r2SCAN+rVV10 run on Be2SnSiP4 [Pmn2_1] finished: volume = 18 Å³ per atom
r2SCAN+rVV10 run on HoInS2 [R-3m] finished: volume = 25 Å³ per atom
PBEsol run on ScHf4Te4 [I4/m] finished: volume = 24 Å³ per atom
r2SCAN+rVV10 run on AgCuCdGeSe4 [I-4] finished: volume = 24 Å³ per atom
r2SCAN run on Ag4PbBi2CdCr16O56 [I4] finished: volume = 14 Å³ per atom
optB86b-vdW run on Tl2CaTe2 [R-3m] finished: volume = 34 Å³ per atom
r2SCAN run on Mg2TaN3 [Cmcm] finished: volume = 12 Å³ per atom
r2SCAN run on FeNi5Rh2 [I4/mmm] finished: volume = 12 Å³ per atom
r2SCAN+rVV10 run on KTh2Ga2Sn2N2 [R-3m] finished: volume = 26 Å³ per atom
r2SCAN run on CaAcCu4 [Immm] finished: volume = 21 Å³ per atom
r2SCAN run on Gd8RhTa7O32 [C2] finished: volume = 13 Å³ per atom
r2SCAN run on VW2CoB3 [Cmcm] finished: volume = 10 Å³ per atom
r2SCAN run on Cd2Nb2O7 [I4_1md] finished: volume = 13 Å³ per atom [experimental value: Cd2Nb2O7 (Fd-3m): volume = 12.67 Å³/atom (diffraction)]
r2SCAN run on Cu2VI5 [Cm] finished: volume = 31 Å³ per atom
r2SCAN run on CsThSnP3 [Cmcm] finished: volume = 33 Å³ per atom
r2SCAN+rVV10 run on Hg3GaAsTeF4 [P3m1] finished: volume = 21 Å³ per atom